DFT results

| formula | symmetry | system | theory | remark | result | observed |
|---|---|---|---|---|---|---|
| MgTiCu2 | Fm-3m, #225 | - | DFT-PBEsol | - | density of states within about 0.2 eV of the Fermi energy 0.573 states/eV per atom; Fermi velocity averaged over the Fermi surface 3.845 10⁵ m/s; shear modulus (VRH average) 57.57 GPa; Young's modulus (Voigt–Reuss–Hill average) 147.7 GPa; single-crystal elastic constant C11 155.4 GPa; single-crystal elastic constant C12 92.44 GPa | - |
| Ba2V3O9 | P21, #4 | -1% biaxial strain parallel to (001) | DFT-r2SCAN | - | magnetization M 0.07 Bohr magnetons per atom | - |
| BiSbF6 | Amm2, #38 | - | DFT-PBEsol | - | conduction-band effective mass 0.95 m₀ | - |
| MoMnAl | I4mm, #107 | - | MACE-MPA-0 (machine-learned potential) | - | single-crystal elastic constant C44 96.24 GPa; Poisson's ratio ν_H in the Hill approximation 0.319; longitudinal sound velocity v_l (polycrystalline) 6.465 km s⁻¹; polycrystalline transverse sound velocity 3.335 km s⁻¹; Θ_D (elastic) 465.6 K | - |
| TiPtAl2 | P4/mmm, #123 | in the TiCuAl2 lattice | r²SCAN+SOC | - | density of states within about 0.2 eV of the Fermi energy 0.468 states/eV per atom | - |
| Ge3Sn6C | R3m, #160 | at a pressure of 6 GPa | DFT-r2SCAN | - | density of states within about 0.2 eV of the Fermi energy 0.132 states/eV per atom | - |
| TiAgB | Cmcm, #63 | - | DFT-HSE06 | without LO-TO splitting | ω_max(Γ) 854 cm⁻¹ | - |
| MgHfCoGa | F-43m, #216 | - | DFT-HSE06 | doubtful: a missing or small moment may come from starting with too little spin, or none | density of states within about 0.2 eV of the Fermi energy 0.407 states/eV per atom; Fermi velocity averaged over the Fermi surface 3.378 10⁵ m/s; shear modulus (VRH average) 47.25 GPa; Young's modulus (Voigt–Reuss–Hill average) 125.5 GPa; single-crystal elastic constant C11 153.2 GPa; single-crystal elastic constant C12 106.2 GPa | - |
| VTiSiC3 | P3m1, #156 | - | DFT-r2SCAN | - | lowest optical phonon frequency at Γ (imaginary shown as negative) 108.0 cm⁻¹ | - |
| NaCl-type BaO | - | - | DFT (LDA) | without LO-TO splitting | ω_max(Γ) 107 cm⁻¹ | highest zone-centre phonon 146 cm⁻¹ (infrared TO mode) |
| TiPt2Ge3 | Pm, #6 | in the HfPt2Ge3 lattice | HSE03 | - | density of states within about 0.2 eV of the Fermi energy 0.503 states/eV per atom | - |
| CdGaSbSe | R3m, #160 | -2% biaxial strain parallel to (0001) | DFT-HSE06 | - | atomic volume 28.1 Å^3/atom | - |